First-principles data

| Crystal | Space group | Case | Theory | Remark | Result | expt. |
|---|---|---|---|---|---|---|
| orthorhombic Nb<sub>5</sub>Cd | Cmmm | - | GGA-PBEsol | without LO-TO splitting | highest phonon wavenumber at q = 0 (without LO–TO splitting) 230 cm⁻¹ | - |
| Li3In | I4/mmm | - | HSE12s | - | density of states within about 0.2 eV of the Fermi energy 0.362 states/eV per atom; average band velocity magnitude at E<sub>F</sub> 9.397 10⁵ m/s; Hill-averaged shear modulus G<sub>H</sub> 14.64 GPa; Young's modulus (Voigt–Reuss–Hill average) 36.72 GPa; ν (Hill average) 0.254; longitudinal acoustic velocity (polycrystalline average) 3.821 km s⁻¹ | - |
| orthorhombic germanium(II) sulfide | - | - | rev-vdW-DF2 | - | volume per atom 21 Å3/atom | volume = 20.48 Å³/atom (diffraction) |
| rhombohedral Sc<sub>2</sub>AsSb | R-3m | +0.75% (10-10) biaxial strain | mBEEF | - | density of states within about 0.2 eV of the Fermi energy 0.154 states/eV per atom; average band velocity magnitude at E<sub>F</sub> 6.534 10⁵ m/s | - |